DFT results

ordered Al0.5In0.5N (P3m1) by r2SCAN → average volume per atom 12.9 Å^3/atom
ordered Sn0.25Si0.75O2 (C2/m), atomic ordering with Cm symmetry by r2SCAN → average volume per atom 8.8 Å^3/atom
NbO6Pb2Zr (P4mm) by PBEsol → average volume per atom 14.0 Å^3/atom
ordered Mg0.5Zn0.5O (R-3m), +1.5% (0001) biaxial strain by rigid-ion Morse (force field) → average volume per atom 9.5 Å^3/atom
MnN2O6 (Pa-3), -2% axial strain in the [111] direction by PBEsol → average volume per atom 12.3 Å^3/atom; vs expt.: unstrained MnN2O6 (Pa-3): volume = 11.85 Å³/atom (diffraction)
L10 NiPt (P4/mmm), spins alternating (110) planes by PBEsol → average volume per atom 12.7 Å^3/atom
ordered MnS0.8Se0.2 (Cm) by MACE-MPA-0 (machine-learned potential) → average volume per atom 23.5 Å^3/atom
corundum-type diindium trioxide (R-3c) by PET-OMat-S (machine-learned potential) → average volume per atom 13.3 Å^3/atom; vs expt.: volume = 12.61 Å³/atom (diffraction)
AsGa3N2 (P3m1) by PBE → average volume per atom 15.3 Å^3/atom
C6GeSi5 (P3m1), +1.5% axial strain in the [11-20] direction by PBEsol → average volume per atom 10.7 Å^3/atom
polar orthorhombic zirconium(IV) oxide, +2.4% axial strain in the [001] direction by rigid-ion Morse (force field) → average volume per atom 11.6 Å^3/atom; vs expt.: unstrained ZrO2 (Pca21): volume = 11.28 Å³/atom (diffraction)
PdPt2 (P6_3/mmc) by PET-OMat-S (machine-learned potential) → average volume per atom 15.8 Å^3/atom